MVS run on NaMgBN2 (I-4m2) finished: theoretical energy band gap = 2.61 eV
HSE run on HfTi₂B₆ (P6/mmm, no. 191), with the lattice vectors of HfZr₂B₆ finished: theoretical energy band gap = 0.00 eV
AM05 run on Cd₂MgZnS₂Se₂ (Pm, no. 6) finished: theoretical energy band gap = 1.22 eV
HSE run on tetragonal BaO₂ finished: theoretical energy band gap = 3.90 eV
M06-SX run on NaAgPtF6 (P312) finished: theoretical energy band gap = 4.46 eV
HSE run on Ba₂TiZrO₆ (Amm2, no. 38) finished: theoretical energy band gap = 4.38 eV; vs experimental value: Ba2TiZrO6 (alloy, Pm-3m): band gap = 3.3 eV (diffuse reflectance)
HISS run on Ru₂NiAl₃ (Cmmm, no. 65) finished: theoretical energy band gap = 0.00 eV
LMBJ run on CsNa₂RhCl₆ (R-3, no. 148), at 8 GPa finished: theoretical energy band gap = 3.05 eV
DD-RSH-CAM run on BaMgPH (P6₃mc, no. 186), -3% biaxial (0001) strain at constant perpendicular cell length finished: theoretical energy band gap = 2.04 eV
HSE run on Hf₄RuAlC₂ (P-6m2, no. 187) finished: theoretical energy band gap = 0.00 eV
HISS run on RbSnInBr₆ (P312, no. 149) finished: theoretical energy band gap = 3.38 eV
HSE run on KRhSe₂ (R-3m, no. 166) finished: theoretical energy band gap = 1.80 eV
GGA-PBEsol run on WPtCu (P4/nmm), +1% biaxial strain in the (110) plane finished: theoretical energy band gap = 0.00 eV
HSE run on MgRhZn (P-62m, no. 189) finished: theoretical energy band gap = 0.00 eV
N12 run on BaMgSbH (P3m1, no. 156) finished: theoretical energy band gap = 1.37 eV
HSE run on CuIn₄ (Pm-3m, no. 221) finished: theoretical energy band gap = 0.00 eV
HSE06+D3(BJ) run on MgBr2 (R-3m), on the lattice of MgCl2 finished: theoretical energy band gap = 5.95 eV; vs experimental value: unstrained MgBr2 (P-3m1): band gap = 8.2 eV
r²SCAN run on VFeSb (F-43m), +1.5% uniaxial strain along [001], other dimensions held finished: theoretical energy band gap = 0.57 eV
HISS run on CoAl₂ (Fm-3m, no. 225) finished: theoretical energy band gap = 0.00 eV
HSE run on Rb2PbSb2 (Ibam) finished: theoretical energy band gap = 0.86 eV
r2SCAN+SOC run on WGaAl2 (I4/mmm) finished: theoretical energy band gap = 0.00 eV
HSE12 run on PdPtTe2 (C2/m) finished: theoretical energy band gap = 0.00 eV
GGA-PBEsol run on alpha-NaAlO2 (R-3m) finished: theoretical energy band gap = 4.90 eV
HSE run on Sr₂Ca₂Mg₂AsP₃ (Cm, no. 8), +2.25% [001]/[010] shear strain finished: theoretical energy band gap = 1.75 eV
r²SCAN run on Y₂O₃ (Pbcn, no. 60) finished: theoretical energy band gap = 4.89 eV; vs experimental value: Y2O3 (bixbyite, Ia-3): band gap = 5.5 eV
GGA-PBEsol run on In₂GaP₂Sb (Cm, no. 8) finished: theoretical energy band gap = 0.00 eV
RS-DDH run on CaGa₂P₂O₇ (R32, no. 155), with the lattice vectors of CaGa₂As₂O₇ finished: theoretical energy band gap = 5.92 eV
HSEsol run on NiGaO3 (P63/mmc), +1% biaxial strain in the (11-20) plane, other dimensions held (remark: doubtful) finished: theoretical energy band gap = 1.48 eV
LDA run on cubic SnO₂ (Pa-3, no. 205), under uniaxial strain of +1% in the [111] direction, other dimensions fixed finished: theoretical energy band gap = 0.87 eV; vs experimental value: SnO2 (P42/mnm): band gap = 3.7 eV (n-type)
r²SCAN run on In₂AlN₃ (I-4m2, no. 119), (001) biaxial strain, ε = -0.75% finished: theoretical energy band gap = 0.87 eV
SCAN+rVV10 run on Mg₃Zn₂O₅ (I4/mmm, no. 139), at 12 GPa finished: theoretical energy band gap = 3.09 eV
HSE06+D3 run on F (R-3m, no. 166), at 4 GPa (remark: doubtful: two programs disagree under rVV10) finished: theoretical energy band gap = 5.54 eV